Simulation summary

## orthorhombic Zn5MgSe6 [Pmm2, no. 25]
PET-OMAD-S+D3(BJ) (machine-learned potential) results
volume per atom: 22.2 Å³/atom

## orthorhombic AlSc2YN4 [Cmmm, no. 65], (010) in-plane biaxial strain of +3.6%
DFT-PBEsol results
volume per atom: 11.7 Å³/atom

## rhombohedral InBAl3N5 [R3m, no. 160]
DFT-r2SCAN results
volume per atom: 10.5 Å³/atom

## trigonal Hg5MgS3Se3 [P3m1, no. 156]
DFT-PBEsol results
volume per atom: 26.6 Å³/atom

## orthorhombic Ni2LiAsP [Cmcm, no. 63]
DFT-r2SCAN results
volume per atom: 13.9 Å³/atom

## rhombohedral Sn4MgSe5 [R-3m, no. 166], (0001) in-plane biaxial strain of +1%
PET-OMat-S (machine-learned potential) results
volume per atom: 26.7 Å³/atom

## orthorhombic ScGdO3
SevenNet-l3i5 (machine-learned potential) results
volume per atom: 12.8 Å³/atom
lab value: volume 12.47 Å³/atom (diffraction)

## tetragonal PbSiS4 [I-4, no. 82]
DFT-HSE06 results
volume per atom: 26.9 Å³/atom